Calculated properties

RPBE run on rock-salt europium sulphide finished: isotropic modulus of rigidity = 35.2 GPa, polycrystalline elastic modulus E = 83.8 GPa, ν (polycrystalline) = 0.191, C11 = 112 GPa, C12 = 11.6 GPa, C13 = 11.6 GPa [experimental value: C11 130 GPa (ultrasonic velocity), C12 11 GPa (ultrasonic velocity)]
r²SCAN run on yellow-phase caesium tin iodide finished: atomic volume = 45.5 Å^3/atom [experimental value: volume 43.59 Å³/atom (300 K, diffraction)]
LC-ωPBE run on defect chalcopyrite mercury gallium sulfide, geometry optimized with r2SCAN finished: calculated Eg (direct) = 7.51 eV [experimental value: smallest direct gap 2.84 eV]
revPBE run on Ti₅Ge₃ (space group #193) finished: Ti spin magnetic moment ms = 0.00 μB